| crystal | space group | system | experimental value | method | remark | result |
|---|---|---|---|---|---|---|
| rutile vanadium dioxide | P42/mnm, no. 136 | AFM ↑↓↑↓ | - | DFT (PBEsol) | - | energy relative to the parallel start 59.98 meV per V atom; density of states within about 0.4 eV of the Fermi level 0.834 states/eV per atom |
| Co3CuInBi | P3m1 | - | - | DFT (PBEsol) | - | volume 14 Å³ per atom |
| ordered AgAlS0.5Te1.5 | P1, no. 1 | P1 ordering, 42% unlike pairs | - | DFT-LDA | - | hole mass (harmonic mean over directions) 0.310 m_e |
| BaSnBi2 | Cmcm | - | - | PET-MAD-S 1.6 (machine-learned potential) | - | formation energy -0.5 eV per atom |
| Pt2AgIn4 | R-3m | - | - | DFT (PBEsol) | - | density of states within about 0.2 eV of the Fermi level 0.422 states/eV per atom; shear modulus (Hill average) 22.39 GPa; Young's modulus (Hill average) 62.08 GPa; elastic constant C11 106.4 GPa; elastic constant C12 80.61 GPa; elastic constant C13 74.68 GPa |
| Cs2NaRhF6 (cesium sodium rhodium fluoride) | Fm-3m, no. 225 | - | - | PET-MAD-S 1.6 (machine-learned potential) | - | volume 17 Å³ per atom |
| rock-salt CaO | Fm-3m | -1.2% uniaxial strain along [110] | unstrained CaO (Fm-3m): volume 13.94 Å³/atom (298 K, diffraction) | HSE06 hybrid DFT | - | volume 14 Å³ per atom |
| TaW5Mo4 intermetallic | P4/mmm, no. 123 | ε_biax = -1.5% in the (001) plane | - | DFT (PBEsol) | doubtful | density of states within about 0.2 eV of the Fermi level 0.558 states/eV per atom |